Calculated properties

Ba₄O₉Ta₂ (P6₃/m), at 12 GPa | r2SCAN | volume: 15.9 Å³/atom [measured: Ba4O9Ta2 (P63/m) at ambient pressure: volume 17.83 Å³/atom (diffraction)]
AlB2-type niobium diboride | r2SCAN | volume: 9.2 Å³/atom
ordered Sn₂MgS₁.₅Se₁.₅ (C2/m), at 6 GPa | PBEsol | volume: 21.4 Å³/atom
Si₂Sr₃Zn₄ (C2/m), +2.25% biaxial strain in the (001) plane | LDA | volume: 23.2 Å³/atom